With MS2, we obtain for TiTa2C3 (space group Immm) (on the lattice of HfTa2C3) a mean density of states in a window of roughly ±0.2 eV centred on EF of 0.314 states/eV per atom.
With DFT-HSE06, we obtain for orthorhombic B4MoNbV2 (space group Amm2, no. 38) a volume of 9.8 Å3/atom.
Calculations on orthorhombic Pd4Sn (space group Cmmm, no. 65) with vdW-DF yield a mean density of states in a window of roughly ±0.2 eV centred on EF of 0.536 states/eV per atom.
With DFT-HSE06, we obtain for hexagonal CuGe2La2Pt (space group P-6m2, no. 187) a mean density of states in a window of roughly ±0.2 eV centred on EF of 0.444 states/eV per atom, a shear modulus (VRH average) of 41.04 GPa, an E_VRH of 106.7 GPa, a C11 of 165.1 GPa, a C12 of 88.62 GPa and a C13 of 49.45 GPa.
With DFT-PBEsol, we obtain for orthorhombic CHf3N3Zr (space group Amm2, no. 38) a ΔEf of -1.70 eV per atom.
Calculations on cubic AsLaO6Ra2 (space group Fm-3m, no. 225) with PET-MAD-S 1.6 (machine-learned potential) yield a lowest q = 0 optical phonon frequency ν_opt (minus sign if imaginary) of 97.60 cm-1.
With PET-OMat-S+D3(BJ) (machine-learned potential), we obtain for rhombohedral N2SiZn (space group R3m, no. 160) (under biaxial strain of -1.5% in the (10-10) plane) a volume of 10.3 Å3/atom.
Calculations on In5GaSe3S3 (space group P3m1) with HSE06+D3(BJ) yield an electron effective mass m* of 0.15 m_e.
Calculations on orthorhombic Ge2Si2Ti3W (space group Pmmm, no. 47) with DFT-HSE06 yield a calculated band gap of 0.00 eV.
In experiments on unstrained GeO2 (P42/mnm), the volume is 9.23 Å³/atom (diffraction). Calculations on rutile GeO2 (space group P4_2/mnm, no. 136) (uniaxially strained by -0.8% along [001]) with PBEsol+D3(BJ) yield a volume of 9.4 Å3/atom.
Calculations on tetragonal Se2Te3Zn5 (space group I-4m2, no. 119) with DFT-r2SCAN yield a ΔEf of -0.66 eV per atom.
Calculations on hexagonal At3CaK (space group P6_3/mmc, no. 194) with r2SCAN+D3(BJ)-ATM (remark: without LO-TO splitting) yield a maximum zone-center phonon frequency (no LO-TO splitting) of 234 cm-1.
With DFT-HSE06, we obtain for chalcopyrite As2MgSi (space group I-42d, no. 122) (under biaxial strain of -1.5% in the (001) plane) a volume of 23.2 Å3/atom.
With DFT-PBEsol, we obtain for orthorhombic AsCdGeP (space group I2_12_12_1, no. 24) a ΔEf of -0.06 eV per atom.
With HLE17, we obtain for orthorhombic Al2SSe2 (space group Imm2, no. 44) a calculated lowest direct band-gap energy E_dir of 3.111 eV.
With SevenNet-l3i5 (machine-learned potential), we obtain for tetragonal AgKO (space group P4/nmm, no. 129) a ΔEf of -0.50 eV per atom.
With DFT-r2SCAN, we obtain for NbAs (space group P-6m2) a basal-plane resistivity scaling figure of merit (ρ0λ) of 66.48 10⁻¹⁶ Ω m² and a ρλ along the c-axis of 37.15 10⁻¹⁶ Ω m².
With DFT-r2SCAN, we obtain for orthorhombic AgAuIn2 (space group Amm2, no. 38) a density of 10.52 g/cm^3, an average nearest-neighbor distance ⟨dNN⟩ of 2.840 Å, a cell parameter a of 4.358 Å, a lattice parameter b of 3.593 Å, a c of 10.77 Å and a ⟨dNN⟩ (Au site, 9-fold coordination) of 2.936 Å.
Calculations on NbPd2Al (space group P4/mmm) with DFT-HSE06 yield a lowest q = 0 optical phonon frequency ν_opt (minus sign if imaginary) of 114.3 cm-1.
Calculations on rhombohedral InS (space group R-3m, no. 166) (under biaxial strain of -2% in the (0001) plane) with rev-vdW-DF2 yield an elastic strain energy of 6.199 meV/atom and a mean biaxial stress (tension positive) of -1.859 GPa.
With DFT-PBEsol, we obtain for tetragonal Mg3Pd4Zr (space group P4/mmm, no. 123) a mean density of states in a window of roughly ±0.2 eV centred on EF of 0.564 states/eV per atom.
With rVV10, we obtain for rhombohedral BrHILa (space group R3m, no. 160) (0.5 GPa) a lowest q = 0 optical phonon frequency ν_opt (minus sign if imaginary) of 80.36 cm-1.
With DFT-HSE06, we obtain for tetragonal AuRh5 (space group P4/mmm, no. 123) (using the Pt5Au cell parameters) a lowest q = 0 optical phonon frequency ν_opt (minus sign if imaginary) of 63.97 cm-1.
When Ni3Sb (δ, Pmmn) is measured, the formation enthalpy is -75.3 kJ/mol. With DFT-HSE06, we obtain for hexagonal Ni3Sb (space group P6_3/mmc, no. 194) a ΔEf of -0.15 eV per atom.
Measurements on GeHfTe (P4/nmm) find a volume of 21.22 Å³/atom (diffraction). Calculations on tetragonal GeHfTe (space group P4/nmm, no. 129) with DFT-PBEsol yield a volume of 20.7 Å3/atom.
Calculations on orthorhombic AgCu (space group Pmmn, no. 59) with DFT-r2SCAN yield a transverse wave speed cT in a polycrystalline solid of 1.729 km s⁻¹ and a Debye temperature from elastic wave velocities of 238.3 K.
With HISS+SOC, we obtain for monoclinic N6Zn (space group C2, no. 5) (remark: doubtful) an electron effective mass m* of 1.45 m_e.
With r2SCAN+D3(BJ)-ATM, we obtain for ScZrGe (space group P4/nmm) a ΔEf of -0.78 eV per atom.
With r2SCAN+rVV10, we obtain for Mn4CN (space group Fdd2) a mean density of states in a window of roughly ±0.4 eV centred on EF of 0.428 states/eV per atom, a spin polarization around the Fermi energy of -20.33 %, a largest on-site spin moment of 2.604 μB and a Mn2N–Mn2C mixing energy (Pnnm endmembers as reference) of -7.559 meV/atom.
With SevenNet-0 (machine-learned potential), we obtain for YZnNiSn2 (space group I-4m2) (remark: without LO-TO splitting) a maximum zone-center phonon frequency (no LO-TO splitting) of 197 cm-1.
Calculations on tetragonal Pd2TaW (space group P4mm, no. 99) with DFT-HSE06 yield a volume of 15.8 Å3/atom.
Calculations on trigonal As4CaMg5 (space group P-3m1, no. 164) with DFT-PBEsol yield a lowest q = 0 optical phonon frequency ν_opt (minus sign if imaginary) of 64.24 cm-1.